crystal  space group  system  measured  method  remark  result
titanium nitride (TiN)  -  -  volume = 9.51 Å³/atom (diffraction)  MACE-MPA-0 (machine-learned potential)  -  volume 10 Å³ per atom
MnFe2ZnN  P4/mmm  -  -  MACE-MPA-0 (machine-learned potential)  -  formation energy -0.2 eV per atom
Cs2Ge2O3  R-3m  -  -  r²SCAN0  -  theoretical smallest direct gap 2.786 eV
In2NAs  R3m  same cell size and shape as In2NP  -  GGA-PBEsol  -  density of states within about 0.2 eV of the Fermi level 0.167 states/eV per atom; mean Fermi velocity 3.863 10⁵ m/s; Drude plasma energy (mean over directions) 2.056 eV; Drude plasma energy (in the basal plane) 2.289 eV; Drude plasma energy (along c) 1.485 eV; resistivity times mean free path, ρλ (mean over directions) 52.40 10⁻¹⁶ Ω m²
Cs2AuCl  Cmcm  under biaxial strain of +2.4% in the (001) plane, other dimensions fixed  -  BEEF-vdW  doubtful: it relaxed to a cell whose proportions differ from the given one's by over 8%  energy relative to the unstrained cell 2.383 meV/atom; mean in-plane stress, positive in tension 0.373 GPa
ZrNbWPd  Immm  +2% strain along the [010] axis, no transverse cell relaxation  -  r²SCAN  without LO-TO splitting  highest zone-center phonon frequency 238 cm⁻¹
BiSb3S4Te2  Cm  +2% [010] uniaxial strain  -  r²SCAN+D3(BJ)  doubtful  longest distance from Bi to its first shell of neighbours 2.868 Å
Ti2VC2  R-3m  -  -  GGA-PBEsol  without LO-TO splitting  highest zone-center phonon frequency 683 cm⁻¹
MgAs2O6  P-31m  -  -  DD-r²SCANH  -  theoretical smallest direct gap 7.239 eV
CeAgO  P4/nmm  -  -  r²SCAN  -  formation energy -2.1 eV per atom
KYIn2I5Cl  P1  -  -  PET-OMAD-S (machine-learned potential)  -  shear modulus (Hill average) 2.88 GPa; Young's modulus (Hill average) 7.96 GPa; highest zone-centre vibration of the computed cell 239.9 cm⁻¹; energy of mixing from KYIn2Cl6 and KYIn2I6 in the R3 structure 0.402 meV/atom; Poisson's ratio (Hill average) 0.385; longitudinal speed of sound in a polycrystal 1.945 km/s
TiRhPdAg  Pmmm  same cell size and shape as ZrRhPdAg  -  HSE06  without LO-TO splitting  highest zone-center phonon frequency 206 cm⁻¹
CuAgIn2Se2Te2  P1  [010]–[100] shear strain: +2.25%  -  TPSSh  -  theoretical band gap 0.6 eV
PdCu2In  P4/mmm  -  -  TASK  -  theoretical band gap 0.0 eV
MgCu2In  Fm-3m  -  -  r²SCAN  -  lattice constant a 6.297 Å; density 7.081 g/cm³; mean distance to the nearest neighbour 2.727 Å
MgLa4Al  P4/mmm  -  -  HSE06  -  theoretical band gap 0.0 eV